Calculated properties

formula & symmetry & system & expt. & theory & remark & result \\
\hline
(110)-oriented IrCo$_{2}$Ni surface & Pmmm & slab thickness = 6.3 Å & - & r2SCAN meta-GGA & not the ground state & density of states within about 0.2 eV of the Fermi level 0.865 states/eV per atom; spin polarisation near the Fermi level -59.45 %; largest spin moment on one atom 2.093 μB \\
GeSiN2O & P21 & (001) surface, 9.6 Å film & - & GGA-PBEsol & - & computed smallest direct gap 2.941 eV \\
gallium(III) nitride & - & biaxially strained by +4.5% in the (0001) plane & unstrained GaN (α, P63mc): a = 3.189, c = 5.184 Å & GGA-PBE & - & lattice constant a 3.364 Å; lattice constant c 5.143 Å \\
(001)-oriented HfSnSe$_{4}$ surface & I4$_{1}$/a & slab thickness = 6.9 Å & - & GGA-PBE & - & surface energy 0.30 J/m² \\
magnesium metavanadate & C2/m & H$_{\mathrm{i}}^{0}$, supercell size: 27 atoms & - & GGA-PBEsol & - & net spin moment of the cell 1 μB \\
TiHfCN & P4/mmm & - & - & GGA-PBEsol & - & volume 10.8 Å³ per atom \\
Ta$_{2}$NbGe$_{4}$Si$_{2}$ & C222 & - & - & GGA-PBEsol & - & volume 15.4 Å³ per atom \\
(010)-oriented Sc$_{2}$GeHfO$_{7}$ surface & Cm & slab thickness = 13.2 Å & - & r2SCAN meta-GGA & - & ionization potential 6.92 eV \\
(100)-oriented lanthanum copper oxyselenide surface & P4/nmm & slab thickness = 8.0 Å & - & r2SCAN meta-GGA & - & electron affinity 1.88 eV \\
Mo$_{4}$S$_{3}$Se$_{5}$ & P3m1 & - & - & r2SCAN+D3(BJ) & - & lattice constant a 3.250 Å; lattice constant c 25.50 Å \\
orthorhombic GeS & Pnma & sheet, 3 layers & GeS (orthorhombic (GeS-type, Pnma)): ionisation energy 5.7 eV (photoemission) & HSE06@PBE & - & ionization potential 5.26 eV \\
In2GaTe3 & Immm & (100) surface, 4.3 Å film & - & GGA-PBE & - & computed band gap 0.00 eV \\
HfWCN & P31m & - & - & GGA-PBE & - & density of states within about 0.4 eV of the Fermi level 0.374 states/eV per atom \\
WSSe & P3m1 & freestanding sheet, number of layers: 2 & - & HSE03 & - & ionization potential 4.88 eV \\
Ti$_{3}$CN$_{2}$ & P$\bar{3}$m1 & - & - & GGA-PBE & - & lowest optical phonon at the zone centre (negative if imaginary) 168.9 cm⁻¹ \\
hafnium trialuminide & C2/m & Zn$_{\mathrm{Al}}$ (site 1 of 3), substitution level 1/24 & - & GGA-PBEsol & - & density of states within about 0.4 eV of the Fermi level 0.263 states/eV per atom \\
TaW$_{6}$ & Fmmm & - & - & SCAN & doubtful: the average over energy may be far from the value at the Fermi level itself, and can even change the other way & density of states within about 0.4 eV of the Fermi level 0.418 states/eV per atom \\
Al2Ga3P5 & I-4m2 & (100) surface, 7.8 Å film & - & GGA-PBE & - & ionization potential 5.52 eV \\
Li$_{3}$NbTe$_{2}$S$_{2}$ & Cmm2 & - & - & PET-OMAD-S (machine-learned potential) & - & formation energy -0.87 eV per atom \\
In$_{3}$Al$_{3}$As$_{2}$Sb$_{4}$ & P3m1 & V$_{\mathrm{Al}}^{0}$ (site 2 of 3), supercell size: 48 atoms & - & DFT-LDA & - & computed gap between filled and empty levels 0.000 eV \\
(100)-oriented LiBeAs surface & P4/nmm & slab thickness = 5.6 Å & - & AM05 & - & electron affinity 3.75 eV \\
(010)-oriented Sc$_{4}$AlInN$_{6}$ surface & Cmmm & slab thickness = 20.2 Å & - & GGA-PBEsol & - & electron affinity 3.52 eV \\
Al$_{2}$InGaTeSe$_{3}$ & - & Sn$_{\mathrm{Al}}$ (next to 1 Ga and 3 Se) in a sheet, substitution level 1/8 & - & r2SCAN+rVV10 & doubtful & substitution energy 1.92 eV \\
CoNi$_{4}$Al$_{5}$ & P4/mmm & - & - & r2SCAN meta-GGA & - & density of states within about 0.2 eV of the Fermi level 0.448 states/eV per atom \\